DFT results

cubic Rh3Hf (111) surface [Pm-3m], thickness t = 9.0 Å by PBEsol -> work function 4.72 eV
orthorhombic Ti2N2O (010) surface [Cmc2_1], thickness t = 6.1 Å by PBE -> electron affinity 2.76 eV
rhombohedral GaBiCS [R3m] by SevenNet-l3i5+D3(BJ) (machine-learned potential) -> volume 21.6 Å³/atom
hexagonal TaC [P6_3mc] by PBE -> lattice constant a 3.425 Å, lattice constant c 11.09 Å, density 11.37 g/cm³, mean distance to the nearest neighbour 2.082 Å, shortest distance between two atoms 2.073 Å; vs measured: TaC (NaCl type, Fm-3m): density = 14.53 g/cm³ (theoretical density)
ZnTiO3 [Pna21], (010) surface, 5.1 Å film by PBE+U (remark: doubtful: it includes the strain energy of another functional's geometry) -> surface energy 1.14 J/m2
In2PAs [R3m], (11-20) surface, 6.3 Å film by r2SCAN -> surface energy 0.67 J/m2
monoclinic PdBi2 by PBE -> lattice constant a 12.92 Å, lattice constant b 4.342 Å, lattice constant c 5.756 Å, density 11.08 g/cm³, mean distance to the nearest neighbour 2.885 Å, β of the conventional cell 103.2 °; vs measured: a = 12.74, b = 4.25, c = 5.665 Å (X-ray diffraction, on the paper's own axes), density = 11.65 g/cm³ (α, X-ray density)
hexagonal ordered Sn0.5Ge0.5 [P6_3mc] by r2SCAN -> density of states within about 0.4 eV of the Fermi level 0.046 states/eV per atom